Simulation summary

Al$_{3}$As$_{2}$InN$_{2}$ (#156), cell parameters taken from GaAl$_{3}$N$_{2}$As$_{2}$
functional: r²SCAN
lowest optical phonon at the zone centre (negative if imaginary): 45.07 cm⁻¹

PdW$_{3}$ (#223)
functional: PBEsol+SOC
theoretical band gap: 0.00 eV

TaCo2Cu (P4/mmm)
functional: PBEsol
volume: 11.9 Å³/atom

CdHg$_{2}$Se$_{5}$Zn$_{2}$ (#160)
functional: Stillinger-Weber (force field)
lowest optical phonon at the zone centre (negative if imaginary): 27.94 cm⁻¹

ZrO2 (P42/nmc)
functional: r²SCAN
lattice constant a: 3.601 Å
lattice constant c: 5.228 Å
density: 6.036 g/cm³
mean distance to the nearest neighbour: 2.074 Å
mean distance from Zr to its 4 nearest neighbours: 2.074 Å
measured: a = 5.11 Å (tetragonal, face-centred fluorite-type cell), density 6.1 g/cm³ (tetragonal, high-temperature form)

SrRhZn (Imma)
functional: HSE06
remark: doubtful: it includes the strain energy of another functional's geometry
formation energy: -0.39 eV/atom

Cu2ZnHfS4 (I-42m), -0.8% biaxial strain in the (001) plane
functional: PBEsol+U
energy relative to the unstrained cell: 0.637 meV/atom
mean in-plane stress, positive in tension: -0.649 GPa

tetragonal SrSnO3 (I4/mcm)
functional: r²SCAN
theoretical band gap: 2.55 eV
measured: SrSnO3 (Pnma): band gap 4.1 eV

CuHf$_{3}$N$_{4}$ (#221)
functional: HSE12s
Poisson's ratio (Hill average): 0.261
longitudinal speed of sound in a polycrystal: 6.254 km/s
transverse speed of sound in a polycrystal: 3.559 km/s
elastic Debye temperature: 526.6 K

Cd$_{2}$KLi$_{2}$O$_{4}$Rb (#8)
functional: MACE-MPA-0 (machine-learned potential)
formation energy: -1.38 eV/atom

Cu$_{3}$SSe$_{2}$TaTe (#8)
functional: optB88-vdW
energy of mixing from Cu3TaS3Te and Cu3TaSe3Te in the R3m structure: -0.040 meV/atom

AgGaP$_{2}$SSe$_{5}$ (#1)
functional: rVV10
volume: 24.1 Å³/atom